Pb2SnZr3O9 in P4/mmm, tetragonal by DFT (r2SCAN) → theoretical smallest direct gap 2.542 eV
Hf4ZrS6Se4 in P3m1, trigonal, under 2 GPa by TPSSh → theoretical smallest direct gap 1.865 eV
gamma-glycine (C2H5NO2) in P31, at 4 GPa by DD-r²SCANH → theoretical smallest direct gap 9.270 eV [measured: C2H5NO2 (P31) at ambient pressure: optical gap = 4.86 eV (UV-vis transmission)]
zinc-blende SiGe, +2% strain along [001], no Poisson relaxation by GFN1-xTB (tight binding) → theoretical smallest direct gap 1.821 eV
MgZn3STe3 in Amm2, orthorhombic, uniaxial strain ∥ [100]: +1% by MS2 → theoretical smallest direct gap 0.806 eV
Zn2OCl2 in Fddd, +1.5% uniaxial strain along [001] by r²SCAN0 → theoretical smallest direct gap 5.029 eV
C12H8AgN5O3 in C2, monoclinic, under 2 GPa by HISS → theoretical smallest direct gap 3.596 eV
SrPb2Te3 in P-3m1 by DFT-PBEsol → theoretical smallest direct gap 1.088 eV
HfZrSi4C6 in Cm by QSGW → theoretical smallest direct gap 1.235 eV
CsTaH6 in R-3 by MS-PBEl → theoretical smallest direct gap 1.886 eV
C6H12N2S4 in P-1, triclinic, under 4 GPa by HISS → theoretical smallest direct gap 1.252 eV, harmonic mean of the directional hole effective masses 1.165 m_e
Ga2PAs in Cm, monoclinic, (010) plane strained biaxially by +3% by evGW0@r²SCAN → theoretical smallest direct gap 1.632 eV [measured: GaP0.5As0.5 (alloy, F-43m): smallest direct gap = 2.04 eV (polycrystal, 1e+17 carriers per cm³, 300 K, electroreflectance)]
Bi2Ge3O9 in P63/m, hexagonal, (11-20) plane strained biaxially by -3.6% by HSE06+D3(BJ) → theoretical smallest direct gap 4.449 eV
Ge6SSe3Te2 in P3m1, +3% biaxial strain in the (0001) plane, other dimensions held by DFT (r2SCAN) → theoretical smallest direct gap 0.882 eV
La2BiAsO4Te2 in Amm2, orthorhombic by hybrid DFT (HSE06) → theoretical smallest direct gap 1.244 eV
Al2GaPAs2 in Imm2, orthorhombic, +2.25% [100]/[001] shear strain by DFT (LDA) → theoretical smallest direct gap 1.615 eV
MgAl10O16 in R3m, rhombohedral, uniaxial strain ∥ [1-100]: +0.8% by GW (G0W0 from r²SCAN) → theoretical smallest direct gap 7.675 eV
Bi2Si2O7 in C2/m, +1% biaxial strain in the (001) plane by DD-r²SCANH → theoretical smallest direct gap 4.251 eV
NiMoF6 in R-3, rhombohedral, uniaxial strain ∥ [0001]: +1.2% by M06-SX → theoretical smallest direct gap 2.936 eV, largest on-site spin moment 1.830 μB
C10H8Br2F2Sb2Pt in P-1 by hybrid DFT (HSE06) → theoretical smallest direct gap 0.663 eV
In3GaAl2Sb6 in C222 by MS0 → theoretical smallest direct gap 0.452 eV
Rb3Cl2Br in P-3m1, trigonal, in the unit cell of K3Cl2Br by HSE06@PBE → theoretical smallest direct gap 6.129 eV
scheelite ZrGeO4, +4.5% [100]/[001] shear strain by hybrid DFT (HSE06) → theoretical smallest direct gap 5.935 eV, harmonic mean of the directional hole effective masses 1.245 m_e, strain energy 5.381 meV atom⁻¹, τ_shear 3.664 GPa
CdTeMoO6 in P-421m, tetragonal, uniaxial strain ∥ [110]: +3% by hybrid DFT (HSE06) → theoretical smallest direct gap 4.378 eV [measured: unstrained CdTeMoO6 (tetragonal, P-421m): band gap = 3.59 eV]